Simulation summary

formula  space group  case  functional  remark  result  observed
BaNiBr₆  R-3m  -  LAK  -  electronic density of states near the Fermi level (within about 0.2 eV) 0.216 states/eV per atom  -
AuCu₃  Pmm2  -  r2SCAN  -  electronic density of states near the Fermi level (within about 0.2 eV) 0.284 states/eV per atom; mean carrier speed at the Fermi energy 9.745 10⁵ m/s  -
HfTaV₂C₄  C2/m  uniaxial strain ∥ [100]: +4.5%  r2SCAN  doubtful: the average over energy may be far from the value at the Fermi level itself, and can even change the other way  electronic density of states near the Fermi level (within about 0.2 eV) 0.394 states/eV per atom  -
ZrSe  P-62m  -  SCAN  -  electronic density of states near the Fermi level (within about 0.2 eV) 0.308 states/eV per atom  -
Nb₇Sn  I4/mmm  -  HSE06  -  electronic density of states near the Fermi level (within about 0.2 eV) 0.949 states/eV per atom; shear modulus (VRH average) 38.34 GPa; VRH-averaged elastic modulus E 107.1 GPa; single-crystal elastic constant C11 239.2 GPa; single-crystal elastic constant C12 138.4 GPa; single-crystal elastic constant C13 139.9 GPa  -
Ru2RhNiAl4  P4mm  -  PBEsol  doubtful  electronic density of states near the Fermi level (within about 0.2 eV) 0.501 states/eV per atom  -
Zr₆RuC  P-1  at the lattice parameters of Zr₆RuO  PBEsol  -  electronic density of states near the Fermi level (within about 0.2 eV) 0.794 states/eV per atom  -
PtFe₅  C2/m  spin-unpolarized  EV93  -  electronic density of states near the Fermi level (within about 0.2 eV) 1.556 states/eV per atom  -
U2PN2  P-3m1  -  PBEsol  -  electronic density of states near the Fermi level (within about 0.2 eV) 1.747 states/eV per atom; spin polarisation in the vicinity of the Fermi level 37.96 %; largest single-site spin moment (m_max) 0.506 μB; ν (Hill average) 0.248; polycrystalline longitudinal sound velocity 4.994 km s⁻¹; transverse acoustic velocity v_T in polycrystalline form 2.891 km s⁻¹  ordered moment = 1.7 μB (for U, 4 K, neutron diffraction)
Pd₂CuSn₄  R-3m  biaxially strained by +3% in the (11-20) plane  PBEsol  -  electronic density of states near the Fermi level (within about 0.2 eV) 0.388 states/eV per atom; total energy per atom referenced to zero strain 11.78 meV per atom; half-trace of the in-plane stress tensor (compression negative) 2.830 GPa  -
CdPt5Pd2  I4/mmm  -  LDA  -  electronic density of states near the Fermi level (within about 0.2 eV) 1.204 states/eV per atom  -
hexagonal WC  P-6m2  uniaxial strain ∥ [1-100]: +1.2%  HSEsol  -  electronic density of states near the Fermi level (within about 0.2 eV) 0.095 states/eV per atom; total energy per atom referenced to zero strain 3.267 meV per atom; uniaxial stress (+ tensile, − compressive) 8.536 GPa  -
Ta3WS6  R3  +2.4% uniaxial strain along [11-20], other dimensions held  HSE06  -  electronic density of states near the Fermi level (within about 0.2 eV) 0.400 states/eV per atom  -
W5Ta  P4/mmm  +2% biaxial strain in the (001) plane  WC  -  electronic density of states near the Fermi level (within about 0.2 eV) 0.397 states/eV per atom  -
CuGeOS  P4/nmm  -  PBEsol+SOC  -  electronic density of states near the Fermi level (within about 0.2 eV) 0.347 states/eV per atom  -
Fe5Pt3  I-4m2  -  optPBE-vdW  -  electronic density of states near the Fermi level (within about 0.2 eV) 0.950 states/eV per atom; spin polarisation in the vicinity of the Fermi level -51.32 %; largest single-site spin moment (m_max) 2.927 μB  -